Calculated properties

compound  symmetry  method  volume [A^3/atom]  experiment
MoWNb$_{2}$C$_{4}$  #156  PET-OMat-S (machine-learned potential)  11.1  -
USi3  Pm-3m  r2SCAN+rVV10  16.0  volume 16.36 Å³/atom (diffraction)
Cu$_{2}$PbO$_{3}$  #65  LDA  13.1  -
TiS  P63/mmc  MACE-MPA-0 (machine-learned potential)  14.8  volume 15.18 Å³/atom (diffraction)
LuB12  Fm-3m  PET-OMat-S (machine-learned potential)  8.0  -
Al$_{2}$Pd$_{2}$Mg  #2  SOGGA  15.7  -
Hg4SrZn3O8  R-3m  HSE06  15.1  -
In$_{2}$B$_{4}$SbAs$_{5}$  #8  PBEsol  18.6  -
BaRhPtIn2  P4/nmm  PBEsol  23.3  -
TaTiGe  #139  r2SCAN+SOC  17.0  -
Hf4GeSi  I422  PBEsol  18.6  -
HfTeHI  R3m  LDA  21.1  -
Sn$_{3}$Pd$_{6}$Sr$_{3}$As$_{2}$P  #42  PBEsol  20.9  -
Ga$_{13}$CN  #160  r2SCAN+SOC  19.1  -
Sr2MoWO8  I-4m2  r2SCAN  16.9  -
WIrRhAl  I4/mmm  LDA  13.7  -
AgPbTeF  P4/nmm  PET-MAD-S 1.6 (machine-learned potential)  22.8  -
BaSrOsRhO6  R3  LAK  13.3  -
Rh2O3(II)-type In$_{2}$O$_{3}$  -  PBEsol  12.4  In2O3 (R-3c): volume 12.61 Å³/atom (diffraction)
TiMo2W3PtAl  P1  MACE-MPA-0 (machine-learned potential)  15.7  -
In7GaSe5S3  Pm  SevenNet-0+D3(BJ) (machine-learned potential)  27.8  -
Bi$_{3}$O$_{4}$Cl  #123  MACE-MPA-0 (machine-learned potential)  18.2  Bi3O4Cl (C2/c): volume 18.66 Å³/atom (293 K, diffraction)
Sn$_{3}$SrBaO$_{8}$  #8  MACE-MPA-0 (machine-learned potential)  16.1  -
Ta$_{2}$YLaO$_{8}$  #5  MACE-MPA-0+D3(BJ) (machine-learned potential)  13.1  -
PbSn$_{2}$Sr$_{3}$Ba$_{3}$Ge$_{3}$  #5  r2SCAN  34.6  -
Nb5Co6Pt  Immm  r2SCAN  13.8  -
Zn$_{2}$Hg$_{2}$CdSe$_{5}$  #119  HSE06  26.7  -
AlPtW$_{3}$Nb$_{3}$  #146  PET-OMat-S (machine-learned potential)  16.7  -
Pt$_{9}$Fe$_{2}$V  #123  r2SCAN  14.7  -
Hf4TaMo3Ge4  Pm  r2SCAN  17.3  -
NbHf$_{2}$Te$_{6}$  #12  r2SCAN+rVV10  30.1  -
BiAgMg  #129  r2SCAN  23.6  -